Simulation summary

PBE+D3(BJ) gives Heusler LiAg2Sn (space group Fm-3m) a density of electronic states g(E) within roughly 0.4 eV on either side of the Fermi level of 0.238 states/eV per atom.

PBE+U predicts that the neutral V_Cu defect in CuO (space group P42/mmc, no. 131) (supercell size: 32 atoms) has a density of electronic states g(E) within roughly 0.4 eV on either side of the Fermi level of 0.500 states/eV per atom.

r2SCAN gives W2TiVO8 (space group Immm) (remark: not the ground state) a density of electronic states g(E) within roughly 0.4 eV on either side of the Fermi level of 0.271 states/eV per atom, a spin polarization P close to the Fermi level of 47.70 % and a maximum spin magnetic moment on a single atom of 1.505 μ_B.

PBE predicts that the neutral V_Rh defect in Y2RhZn (space group P4/mmm, no. 123) (supercell size: 32 atoms) has a density of electronic states g(E) within roughly 0.4 eV on either side of the Fermi level of 0.720 states/eV per atom.

MS2 predicts that the neutral V_Ta defect (site 2 of 2) in ordered Ta0.75Nb0.25C (space group P-6m2, no. 187) (supercell size: 32 atoms) (remark: doubtful) has a density of electronic states g(E) within roughly 0.4 eV on either side of the Fermi level of 0.292 states/eV per atom.

rSCAN gives ordered W0.25Mo0.75 (space group Immm, no. 71) a density of electronic states g(E) within roughly 0.4 eV on either side of the Fermi level of 0.558 states/eV per atom.

WC gives NiCu (space group P4/nmm, no. 129) a density of electronic states g(E) within roughly 0.4 eV on either side of the Fermi level of 0.944 states/eV per atom, a spin polarization P close to the Fermi level of -42.63 % and a maximum spin magnetic moment on a single atom of 0.412 μ_B.

rev-vdW-DF2 predicts that the Br_Se defect (site 2 of 2) in ordered As2Se0.5S0.5 (space group P3m1, no. 156) (substituted fraction x = 1/6) (remark: doubtful) has a density of electronic states g(E) within roughly 0.4 eV on either side of the Fermi level of 0.340 states/eV per atom.

revTPSS predicts that the neutral V_W defect in TaW2MoS8 (space group P-6m2, no. 187) (supercell size: 36 atoms) has a density of electronic states g(E) within roughly 0.4 eV on either side of the Fermi level of 0.377 states/eV per atom.

r2SCAN gives PtPd2NiSi4 (space group P4mm) (under -2.4% of biaxial strain in the (001) plane) a density of electronic states g(E) within roughly 0.4 eV on either side of the Fermi level of 0.243 states/eV per atom.

PBE predicts that Sc substituting for W in ZrWMo2Si4 (space group Pmm2) (1 in 4) has a density of electronic states g(E) within roughly 0.4 eV on either side of the Fermi level of 0.475 states/eV per atom.

r2SCAN predicts that LiMnAs (space group P4/nmm) has a density of electronic states g(E) within roughly 0.4 eV on either side of the Fermi level of 0.031 states/eV per atom and a maximum spin magnetic moment on a single atom of 3.788 μ_B. When it is measured, the ordered moment is 3.72 μB (for Mn, at 1.6 K, by neutron diffraction, on a powder).